Experimentally, Be3N2 (Ia-3) has a band gap of 3.8 eV (film, ellipsometry). HSE06 hybrid DFT gives Be₃N₂ (triberyllium dinitride) (P6₃/mmc) a theoretical least direct gap of 6.17 eV.
r2SCAN meta-GGA gives a (010)-oriented surface of PtGe₂Si₂₁O₄₈ (C2) (remark: may be polar) a surface energy of 1.79 J/m2.
r2SCAN meta-GGA gives TaCu₃ (P4/mmm) a formation energy of 0.09 eV/atom.
a learned potential (on structures that it relaxed and DFT didn't) predicts that ZnCoSi2O6 (C2/c) (ion: Cu, by: interstitial, directions: 1) has a migration barrier for interstitial Cu along the easiest path, by a learned potential of 0.414 eV.
r2SCAN meta-GGA predicts that a neutral nitrogen vacancy (V_N) in Li₃MgMnN₃ (R-3) (N-rich) has a formation energy of 2.86 eV.
r2SCAN meta-GGA predicts that a (201)-oriented surface of Nb₆RhPd (Pm-3) has a surface energy of 2.59 J/m2.
HSE06 hybrid DFT predicts that InAlO₂ (Pbca) has a theoretical band gap of 1.18 eV.
r²SCAN+U gives NiO2 (R-3m) an electronic permittivity of 8.86, a lowest optical vibration at Γ of 541 cm⁻¹ and a highest vibration at Γ, with the longitudinal shift of 696 cm⁻¹.